Calculated properties

## Pt2ZrS3Se3 [P3m1, #156], at 2 GPa
r2SCAN+D3(BJ) results
lattice constant a: 3.642 Å
lattice constant c: 15.75 Å
density: 7.476 g/cm³
mean distance to the nearest neighbour: 2.492 Å
mean distance from the Pt site to its 6 nearest neighbours: 2.446 Å

## indium monobismuthide [F-43m, #216]
PET-OMat-S (machine-learned potential) results
volume: 40 Å³/atom
expt.: InBi (P4/nmm): volume 29.88 Å³/atom (diffraction)

## Si5C3 [I-42m], -1.5% uniaxial strain along [001]
r2SCAN meta-GGA results
mean transverse strain: 0.390 %

## ordered PbS0.25Se0.5Te0.25 [P4/mmm, #123], -0.5% biaxial strain in the (001) plane
GFN1-xTB (tight binding) results
lowest optical phonon at the zone centre (negative if imaginary): -129.3 cm⁻¹

## Zr2AgIn [Pmmm, #47]
HSE06 hybrid DFT results
lowest optical phonon at the zone centre (negative if imaginary): 93.81 cm⁻¹

## In2AlN3 [I-4m2, #119], +0.75% biaxial strain in the (001) plane
r2SCAN meta-GGA results
strain normal to the (001) plane: -0.952 %

## Sr2Au2ZnSi5 [Amm2, #38], +1% uniaxial strain along [100]
mBEEF results
volume: 20 Å³/atom

## sodium lanthanum disulfide [R-3m, #166]
MS0 results
volume: 25 Å³/atom

## ordered AlP0.5Sb0.5 [Pmc21, #26], +0.5% biaxial strain in the (001) plane
r2SCAN meta-GGA results
lattice constant a: 4.121 Å
lattice constant b: 7.151 Å
lattice constant c: 6.738 Å
density: 3.457 g/cm³
mean distance to the nearest neighbour: 2.459 Å
shortest distance from Al to its first shell of neighbours: 2.385 Å

## CsZnInBr5Cl [P1]
revTPSS results
remark: doubtful: it includes the strain energy of another functional's geometry
energy of mixing from CsZnInCl6 and CsZnInBr6 in the P312 structure: 0.077 meV/atom

## rhombohedral moly disulfide, +3.6% shear strain between [1-100] and [0001]
PET-OMat-S+D3(BJ) (machine-learned potential) results
energy relative to the unstrained cell: 1.101 meV/atom
shear stress: 0.596 GPa

## gallium mononitride
Stillinger-Weber (force field) results
remark: without LO-TO splitting
highest zone-center phonon frequency: 867 cm-1
expt.: highest zone-centre phonon 692 cm⁻¹ (300 K, inelastic x-ray scattering)